First-principles data

| Crystal | Symmetry | Case | measured | Theory | Remark | Result |
|---|---|---|---|---|---|---|
| fcc Pd | - | -3% biaxial strain in the (001) plane | - | PW91 | - | density of states within about 0.2 eV of the Fermi level 2.093 states/eV per atom; mean Fermi velocity 2.884 10⁵ m/s; energy relative to the unstrained cell 12.14 meV/atom; mean in-plane stress, positive in tension -4.634 GPa |
| ReMoSe3Te | P3m1 | at 1.5 GPa | - | r²SCAN | - | magnetic moment 0.2 μB per atom |
| PbCu2GeS4 | I-4 | +2.4% biaxial strain in the (001) plane, other dimensions held | - | r²SCAN | - | lowest optical phonon at the zone centre (negative if imaginary) 47.00 cm⁻¹ |
| Sr5As3H | P63/mcm | - | - | GGA-PBEsol | doubtful | electron effective mass 0.43 electron masses |
| CuAg2Co | P-6m2 | +1% biaxial strain in the (0001) plane | - | GGA-PBE | - | strain normal to the (0001) plane -0.797 % |
| Al5AuW2 | P4/mmm | at 10 GPa | - | GGA-PBE | - | lattice constant a 3.823 Å; lattice constant c 8.105 Å; density 9.809 g/cm³; mean distance to the nearest neighbour 2.703 Å; shortest distance from Al to its first shell of neighbours 2.703 Å; longest distance from Al to its first shell of neighbours 2.808 Å |
| Nb3TaS7Te | Cm | - | - | r2SCAN+D3(BJ) | - | density 5.479 g/cm³; mean distance to the nearest neighbour 2.483 Å; lattice constant a 25.89 Å; lattice constant b 3.321 Å; lattice constant c 5.863 Å; β of the conventional cell 102.6 ° |
| TiSiC2 | P3m1 | - | - | MACE-MPA-0+D3(BJ) (machine-learned potential) | - | lowest optical phonon at the zone centre (negative if imaginary) 195.7 cm⁻¹ |
| Ga2In2SeTe3 | Fmm2 | +3% uniaxial strain along [010] | - | GGA-PBE | - | energy relative to the unstrained cell 2.177 meV/atom; uniaxial stress, positive in tension 0.784 GPa |
| SnS2 | - | freestanding sheet, +2% biaxial strain in its plane | - | HSEsol | - | electron affinity 5.1 eV |
| stannite SnCdCu2Se4 | - | at 4 GPa | SnCdCu2Se4 (I-42m) at ambient pressure: volume = 24.26 Å³/atom (diffraction) | r²SCAN | - | volume 23 Å³ per atom |
| Sn2In3Ag3 | Pmm2 | - | - | GGA-PBE | - | density of states within about 0.2 eV of the Fermi level 0.366 states/eV per atom |
| Au3Ni5 | I4/mmm | - | - | GGA-PBE | - | lattice constant a 5.470 Å; lattice constant c 7.272 Å; density 13.50 g/cm³; mean distance to the nearest neighbour 2.654 Å; shortest distance from Ni to its first shell of neighbours 2.654 Å; longest distance from Ni to its first shell of neighbours 2.735 Å |
| TiF3 | - | freestanding sheet, +2% biaxial strain in its plane | - | GGA-PBEsol | - | work function 4.6 eV |
| Li2TaAsO6 | R3 | +1.2% biaxial strain in the (0001) plane | - | PET-OMat-S (machine-learned potential) | - | energy relative to the unstrained cell 2.163 meV/atom; mean in-plane stress, positive in tension 2.957 GPa |
| Pd4Ba2PAs3 | P4mm | - | - | PET-OMat-S (machine-learned potential) | without LO-TO splitting | highest zone-center phonon 269 cm⁻¹ |
| CoCuIn | P3m1 | - | - | SevenNet-l3i5 (machine-learned potential) | - | elastic constant C11 174.1 GPa; elastic constant C12 113.5 GPa; elastic constant C13 75.90 GPa; elastic constant C33 173.8 GPa; elastic constant C44 10.69 GPa |
| Al2GaAs3 | P3m1 | on the lattice of GaAl2P3 | - | PET-MAD-S 1.6 (machine-learned potential) | - | shear modulus (Hill average) 41.13 GPa; Young's modulus (Hill average) 109.8 GPa; elastic constant C11 176.6 GPa; elastic constant C12 82.87 GPa; elastic constant C13 72.37 GPa; elastic constant C33 187.1 GPa |
| SiGe | P3m1 | +2% biaxial strain in the (10-10) plane | Si0.5Ge0.5 (diamond-type random alloy, Fd-3m): highest zone-centre phonon = 490 cm⁻¹ (film, 300 K, Raman scattering) | GGA-PBE | without LO-TO splitting | highest zone-center phonon 458 cm⁻¹ |
| vacancy-ordered double perovskite PdCs2I6 | - | +1% uniaxial strain along [110] | - | MACE-MPA-0 (machine-learned potential) | - | lowest optical phonon at the zone centre (negative if imaginary) 22.40 cm⁻¹ |
| In2B2N3P | P-6m2 | - | - | GGA-PBE | doubtful: it includes the strain energy of another functional's geometry | formation energy 1.9 eV per atom |
| Zr2SSeTe2 | P3m1 | +4.5% shear strain between [11-20] and [1-100] | - | PBE+D3(BJ) | - | density of states within about 0.2 eV of the Fermi level 0.225 states/eV per atom; energy relative to the unstrained cell 5.428 meV/atom; shear stress 1.507 GPa |
| Zn2BiNbN4 | Pm | - | - | PET-OMAD-S (machine-learned potential) | without LO-TO splitting | highest zone-center phonon 865 cm⁻¹ |
| MoReO6 | P4/mmm | -1% uniaxial strain along [100] | - | rev-vdW-DF2 | - | density of states within about 0.2 eV of the Fermi level 0.155 states/eV per atom |
| zinc-blende InP | F-43m | - | Poisson's ratio = 0.36, microindentation hardness = 4.1 GPa, longitudinal speed of sound = 5.16 km/s, transverse speed of sound = 3.1 km/s, Debye temperature = 321 K (zincblende, 300 K) | r²SCAN | - | Poisson's ratio (Hill average) 0.281; Vickers hardness (empirical estimate) 5.262 GPa; longitudinal speed of sound in a polycrystal 4.930 km/s; transverse speed of sound in a polycrystal 2.722 km/s; elastic Debye temperature 305.8 K |
| Ti2ZrHfO8 | C222 | +1% uniaxial strain along [010] | - | GGA-PBEsol | - | computed smallest direct gap 2.280 eV |
| L11 CoPt | R-3m | - | CoPt (P4/mmm): formation enthalpy = -25 kJ/mol (thermochemical compilation) | GGA-PBEsol | not the ground state | formation energy 0.0 eV per atom |
| MgGeNAs | P3m1 | on the lattice of MgGeNSb | - | GGA-PBEsol | - | mean distance to the nearest neighbour 2.100 Å; mean distance from the As site to its 3 nearest neighbours 2.488 Å |
| PtZrS4 | P2/m | +3% uniaxial strain along [001] | - | PBE+D3(BJ) | without LO-TO splitting | highest zone-center phonon 334 cm⁻¹ |
| NbSrO3 | P4/mbm | +1.6% uniaxial strain along [001], other dimensions held | - | LDA | - | mean distance to the nearest neighbour 2.138 Å; shortest distance from Nb to its first shell of neighbours 2.004 Å; longest distance from Nb to its first shell of neighbours 2.037 Å |
| In2CdSiO6 | P4/mmm | - | - | MACE-MPA-0 (machine-learned potential) | without LO-TO splitting | highest zone-center phonon 952 cm⁻¹ |
| Ca2O | R-3m | - | - | PBE+D3(BJ) | - | density of states within about 0.2 eV of the Fermi level 0.394 states/eV per atom; mean Fermi velocity 2.265 10⁵ m/s |